Simulation summary

crystal & space group & case & theory & volume per atom [Å^3/atom] & measured \\
\hline
R8 elemental silicon & - & -1% uniaxial strain parallel to [0001] & PET-OMAD-S (machine-learned potential) & 17.5 & unstrained Si (Fd-3m): volume = 20.02 Å³/atom (298 K, diffraction) \\
rhombohedral LaFeO$_{3}$ (lanthanum orthoferrite) & R-3c, No. 167 & at 8 GPa & SevenNet-l3i5 (machine-learned potential) & 11.8 & LaFeO3 (Pnma) at ambient pressure: volume = 12.10 Å³/atom (50 K, diffraction) \\
trigonal Mg$_{3}$ZnO$_{4}$ & P-3m1, No. 164 & P-3m1 atomic arrangement with 50% mixed pairs & SevenNet-l3i5+D3(BJ) (machine-learned potential) & 11.2 & - \\
2H-niobium disulphide & P6$_{3}$/mmc, No. 194 & - & r2SCAN+D3(BJ) & 19.6 & - \\
tetragonal RbYTiO$_{4}$ & I4mm, No. 107 & - & DFT (r2SCAN) & 15.9 & - \\
cubic zirconium oxide sulfide & - & - & DFT (PBEsol) & 15.3 & volume = 15.40 Å³/atom (diffraction) \\
trigonal Mo$_{3}$IrCuAl$_{3}$ & P3m1, No. 156 & (0001) in-plane biaxial strain of +2% & DFT (PBEsol) & 15.9 & - \\
ordered InTe$_{0.25}$Se$_{0.25}$S$_{0.5}$ & P3m1, trigonal & +1.5% biaxial strain in the (0001) plane & PBE+D3(BJ) & 29.9 & - \\
hexagonal Nd$_{2}$Fe$_{12}$P$_{7}$ & P-6, No. 174 & - & DFT (PBE) & 12.4 & volume = 13.16 Å³/atom (diffraction) \\
rutile stannic oxide & - & (001) in-plane biaxial strain of +3% & LAK & 12.9 & unstrained SnO2 (P42/mnm): volume = 11.97 Å³/atom (diffraction) \\
YPt3B & Pm-3m & - & DFT (PBEsol) & 15.7 & - \\
Na3InF6 & Fm-3m & at 10 GPa & MACE-MPA-0+D3(BJ) (machine-learned potential) & 13.1 & - \\
trigonal CdZnS$_{2}$ & P3m1, No. 156 & - & revPBE & 24.0 & - \\
monoclinic Ge$_{8}$Se$_{3}$Te$_{5}$ & Cm, No. 8 & (001) in-plane biaxial strain of +1.5% & DFT (r2SCAN) & 26.8 & - \\
trigonal Y$_{5}$AlN$_{6}$ & P31m, No. 157 & - & PET-OMAD-S (machine-learned potential) & 15.7 & - \\
tetragonal germanium(IV) sulfide & I-42d, No. 122 & (110) in-plane biaxial strain of -1.5% & DFT (LDA) & 21.4 & unstrained GeS2 (I-42d): volume = 22.88 Å³/atom (diffraction) \\